formula  space group  system  experiment  method  cell volume per atom [Å³ per atom]
Ta6AsP5  P-62m  -  -  DFT-PBEsol  16
lithium niobate-type zinc metagermanate  -  -  -  rigid-ion Morse (force field)  9
SrCo2ZrO6  P4/mmm  at 6 GPa  -  DFT-PBEsol  10
Mn2NiGaAl4  Pmmm  -  -  DFT-PBE  14
ordered Hf0.25Zr0.75S2  P-42m  -  -  GFN1-xTB (tight binding)  21
WC-type chromium monocarbide  -  -  -  SevenNet-l3i5 (machine-learned potential)  8
Mg3Cu3As4  P-43m  -  -  DFT-PBEsol  20
Sr2SnTiO6  P4/mmm  external pressure of 3 GPa  -  PET-OMAD-S (machine-learned potential)  12
Nb2C  P-3m1  -  -  DFT-PBE  14
ordered LiTa0.5Nb0.5O3  R3  -  -  WC  11
L12 Pt3Ga  -  under uniaxial strain of -0.75% in the [111] direction  unstrained Pt3Ga (P4/mbm): volume 14.76 Å³/atom (diffraction)  DFT-PBEsol  15
HfWTi2O8  Pm  -  -  SevenNet-0 (machine-learned potential)  12
Zr2N  P42/mnm  -3% biaxial strain in the (001) plane  -  PET-OMat-S (machine-learned potential)  16
HfFeGe  P-62m  -  -  DFT-r2SCAN  15
ordered Sn0.5Ge0.25Si0.25O2  Pmmm  -  -  rigid-ion Morse (force field)  10
ordered Ba0.5Ca0.5TiO3  P4/mmm  -  -  DFT (LDA)  12
ScBi2FeO6  R3  +3% biaxial strain in the (0001) plane  -  DFT-PBE  14
Ge5Si  P3m1  -  -  PET-MAD-S 1.6 (machine-learned potential)  22
ordered PbS0.2Te0.8  I4/mmm  -  -  DFT-PBE  34
La2CoNiS6  R-3  -  -  MACE-MPA-0 (machine-learned potential)  19
tetragonal lanthanum dicarbide  I4/mmm  -  volume 16.95 Å³/atom (diffraction)  DFT-r2SCAN  17
SrPbTi2O6  P4/mmm  under biaxial strain of +2.25% in the (001) plane  -  DFT-PBE  13
SnO2  P42/nmc  -  SnO2 (P42/mnm): volume 11.92 Å³/atom (diffraction)  DFT-r2SCAN  11
ordered Ba0.5Sr0.25Ca0.25TiO3  I4/mmm  under biaxial strain of -1% in the (110) plane  -  DFT-PBEsol  12
ordered MoS0.5SeTe0.5  P3m1  -  -  rev-vdW-DF2  21
tungsten phosphide (WP)  P6_3/mmc  pressure 2.5 GPa, wurtzite (B4) input structure  WP (Pnma) at ambient pressure: volume 14.39 Å³/atom (diffraction)  DFT-PBEsol  17
TiMoGe4  P2/c  -  -  DFT-PBEsol  15
ordered Hf0.25Zr0.5Ti0.25N  Pmm2  under biaxial strain of -1.5% in the (001) plane  -  MACE-MPA-0 (machine-learned potential)  11
SrCa3O4  C2/m  -  -  MACE-MPA-0 (machine-learned potential)  15
ScB3N4  Imm2  at 3 GPa  -  rVV10  9
AgScBi2O7  I-4m2  external pressure of 2.5 GPa  -  CHGNet 0.3.0 (machine-learned potential)  15
CuAu-ordered In0.5Ga0.5P  -  -  -  DFT-PBE  24